First-principles data

We ran r2SCAN meta-GGA on orthorhombic ThMoB₄ [Cmmm, No. 65] and found that its atomic volume is 11.4 Å3/atom. Measurements on it find a volume of 11.35 Å³/atom (diffraction).